Computed values

Q: What does LDA give for the (10-10) 6H-ZnS surface (11.1 Å film)?
A: The ionization energy is 5.29 eV.
Measurements on ZnS (phase not stated) find an ionisation energy of 7.5 eV (photothreshold).

Task: estimate the PBEsol result for a neutral Cu interstitial in CuAlSnO4 (space group Imma) (28-atom cell) (remark: doubtful).
Answer: density of states within about 0.4 eV of the Fermi level 0.218 states/eV per atom and spin polarisation near the Fermi level -44.38 %

Task: estimate the PBEsol result for Al1 N3 Sc1 Y1 (space group P3m1).
Answer: lowest optical phonon at the zone centre (negative if imaginary) 146.6 cm⁻¹

Task: estimate the PBEsol result for rhombohedral perovskite LaAlO<sub>3</sub>.
Answer: volume 10.8 Å³/atom
When it is measured, the volume is 10.85 Å³/atom (diffraction).

Task: estimate the PBEsol result for the (1 1 0) As1 In2 P1 surface (space group I-42d) (8.5 Å film).
Answer: ionization energy 5.07 eV

Task: estimate the AM05+U result for Ge1 Na2 O4 Zn1 (space group C2/m) (remark: doubtful).
Answer: hole mass (harmonic mean over directions) 1.808 m_e

Q: What does PBEsol give for Ge1 Si2 Sn1 (space group P3m1)?
A: The density of states within about 0.4 eV of the Fermi level is 0.086 states/eV per atom and the energy of mixing from SnSi3 and SnGe3 in the P3m1 structure is 19.34 meV/atom.

Task: estimate the PBEsol result for As1 Ga1 In1 N1 (space group P3m1).
Answer: volume 18.8 Å³/atom